Calculated properties

With r2SCAN meta-GGA, we obtain for Zr3Sr4O10(111) surface (Fmm2) a surface formation energy of 1.13 J/m². With r2SCAN meta-GGA, we obtain for CdBaOTe (P4/nmm) an E_form of -1.50 eV/atom. Calculations on double perovskite CaSr2TeO6 with DD-r2SCANH with spin-orbit coupling yield a calculated energy gap of 6.96 eV. Experiment gives it a band gap of 3.75 eV (monoclinic double perovskite, ceramic, UV-vis diffuse reflectance). With r2SCAN+rVV10, we obtain for CdHg2Se2S (Cmc2_1) an elastic shear modulus of 13 GPa and a Young's modulus of 37 GPa. With r2SCAN+U, we obtain for MnSi2O6(110) surface (P4_2/mnm) an ionization energy of 7.69 eV. With r2SCAN+rVV10, we obtain for B2 AuY an atomic volume of 22.7 Å³ per atom. As measured, AuY (Pm-3m) has a volume of 22.54 Å³/atom (diffraction). With G0W0 with spin-orbit coupling, we obtain for ZrRb2Te3 (P2_1/c) a calculated energy gap of 0.93 eV. With r2SCAN meta-GGA, we obtain for the (10-1) surface of ScTi5N6 (C2/m) a work function φ of 2.58 eV. Calculations on ReTe2 (P-1) with AMSET without the carriers' screening of phonons (r2SCAN's bands fitted to HSE06's, with spin-orbit coupling) yield a Fröhlich scattering fraction for electrons in the impurity-free crystal at 600 K of 85 %, an n-type power factor anisotropy at 600 K (AMSET, best-axis peak over worst-axis value at the same doping) of 3.7, an AMSET-calculated best-axis power factor (PF) at 600 K, maximized over electron concentration of 32.9 μW/(cm K²), an electrical conductivity σ calculated with AMSET for 10¹⁹ cm⁻³ electron doping at 600 K of 26 S/cm and an electron mobility at n = 10¹⁹ cm⁻³ and 600 K (AMSET) of 16 cm²/(V s). With r2SCAN+DMFT at 600 K with no U on the anions, we obtain for TiScO (P4/nmm) a ratio of DMFT to DFT optical spectral weight up to 0.5 eV of 97 %, a visible light transmittance of a 10 nm metal film (DMFT) of 48 %, a DMFT solar absorptance of a flat surface of 46.2 %, an α(5000 nm) from DMFT of 33.7 per μm, a reflectance at a wavelength of 5000 nm from dynamical mean-field theory of 90 % and a paramagnetic gap from the DMFT optics calculation of 0.0 eV. With r2SCAN meta-GGA, we obtain for rock-salt CaO (Fm-3m) (temperature: 300) a lattice contribution to the thermal conductivity at 300 K, maximized over direction (Boltzmann equation, r2SCAN functional) of 28.29 W/m-K, an isotope-pure κph at T = 300 K, averaged over directions (BTE, r2SCAN) of 29.50 W/m-K, a 4ph scattering rate Γ_4ph normalised by the total rate for heat-carrying modes at 300 K (BTE with r2SCAN force constants) of 10.2 %, a r2SCAN BTE mean free path Λ50 at 50% thermal conductivity accumulation at 300 K of 33.5 nm, an aa component of the lattice thermal conductivity tensor at 300 K (BTE with r2SCAN force constants) of 28.29 W/m-K and a lattice thermal conductivity along the b axis at 300 K (BTE, r2SCAN) of 28.29 W/m-K. Experiment gives it a thermal conductivity of 13.9 W/(m K) (ceramic, pore-free). With r2SCAN+rVV10, we obtain for Hg2ZnTe2S (Cmc21) a bulk elastic modulus of 52 GPa. Calculations on Al5Zn (P-3m1) with vdW-DF3-opt2 yield an atomic volume of 16.1 Å³ per atom. With r2SCAN meta-GGA, we obtain for La5AsTe4 (Immm) an E_form of -1.85 eV/atom. Calculations on BeCaTe2 (I-42d) with r2SCAN meta-GGA yield an E_form of -1.00 eV/atom. Calculations on hexagonal NbSi2 with r2SCAN, Reuss's bound at 300 K yield a r2SCAN Reuss-averaged bulk modulus at 300 K of 176.4 GPa. As measured, NbSi2 (P6222) has a bulk modulus of 191.5 GPa (single crystal, resonant ultrasound spectroscopy).